Simulation summary

PBEsol predicts that Se(N) in ferroelectric NaNO2 (1 in every 8 substituted) (remark: doubtful) has a largest spin moment on one atom of 0.324 μB. PBE predicts that neutral V(Ti) (5-fold site) in TiO2(B) in C2/m, monoclinic (supercell of 36 atoms) has a largest spin moment on one atom of 0.365 μB. HSE06@PBE predicts that a 2D sheet of ReAg2Cl6 in R-3, rhombohedral (2-layer-thick film) has a largest spin moment on one atom of 2.159 μB. HSEsol gives Cd(Fe) in LiNbO3-type InFeO3 in R3c, rhombohedral (doped with 25% cadmium) (remark: not the ground state) a largest spin moment on one atom of 4.198 μB. PBEsol gives Mn2ZrSnO6 in R3 a largest spin moment on one atom of 4.324 μB. r2SCAN predicts that the EuO (0 0 1) surface in Fm-3m, cubic (9.9 Å slab) has a largest spin moment on one atom of 6.600 μB. Experimentally, unstrained FeBr3 (R-3) has an ordered moment of 4.9 μB (single crystal, for Fe, 4.8 K, single-crystal neutron diffraction). rVV10 gives FeBr3 in R-3, rhombohedral (biaxially strained by -2.4% in the (0001) plane) a largest spin moment on one atom of 3.586 μB. mBJ gives neutral O(i) in monoclinic CsH2PO4 in P2_1/m, monoclinic (supercell of 32 atoms) (remark: doubtful: the cell's symmetry or starting geometry may have kept it from a lower structure) a largest spin moment on one atom of 1.493 μB. As measured, CsNiCl3 (P63/mmc) has an ordered moment of 0.9 μB (for Ni, neutron diffraction). LAK gives CsNiCl3 in P6_3/mmc, hexagonal a largest spin moment on one atom of 1.604 μB. r²SCAN+D3(BJ) gives the Li2VAlO4 (1 0 0) surface in Pmmn, orthorhombic (6.0 Å slab) a largest spin moment on one atom of 1.441 μB. In experiments on CuC2N2S2 (P-1), the ordered moment is 0.3 μB (triclinic chain structure, for Cu, 1.4 K, powder neutron diffraction). HSE06 gives CuC2N2S2 in P-1, triclinic (remark: not the ground state) a largest spin moment on one atom of 0.627 μB. PBE gives N(O) (6-fold site) in hexagonal La2O3 in P-3m1, trigonal (doped at 1 in 18, biaxially strained by +1% in the (0001) plane) a largest spin moment on one atom of 0.531 μB. PBE predicts that TiVO3 in R-3, rhombohedral (remark: not the ground state) has a largest spin moment on one atom of 1.406 μB. BLYP predicts that Mn2ZrTiO6 in R3, rhombohedral has a largest spin moment on one atom of 4.391 μB. PBEsol gives the LiCu2F5 (0 0 1) surface in Cmcm, orthorhombic (4.9 Å slab) a largest spin moment on one atom of 0.662 μB. When MnGeO3 (orthorhombic, Pbca) is measured, the ordered moment is 4.37 μB (for Mn, 1.1 K, Mn I site). LDA gives MnGeO3 in R3c, rhombohedral a largest spin moment on one atom of 4.686 μB. r2SCAN gives MoTaV2O8 in Cm, monoclinic a largest spin moment on one atom of 1.493 μB. LDA gives a 2D sheet of tolbachite (CuCl2) (2-layer-thick film) a largest spin moment on one atom of 0.372 μB. In experiments on Na4FeO4 (P-1), the ordered moment is 3.36 μB (for Fe, 2 K, neutron powder diffraction). r2SCAN gives Na4FeO4 in P-1 a largest spin moment on one atom of 3.131 μB. PBEsol predicts that TiNbCo4 in F-43m, cubic (remark: doubtful) has a largest spin moment on one atom of 0.334 μB. LDA predicts that Mn2SSe in R-3m, rhombohedral has a largest spin moment on one atom of 4.344 μB. LDA predicts that Li6VCl8 Suzuki phase has a largest spin moment on one atom of 2.533 μB. r2SCAN predicts that BaCuF4 in Cmc2_1, orthorhombic has a largest spin moment on one atom of 0.785 μB. revTPSS predicts that neutral V(Mg) (site 3 of 3) in Mg5Zn2O7 in C2/m, monoclinic (supercell of 42 atoms) has a largest spin moment on one atom of 0.184 μB.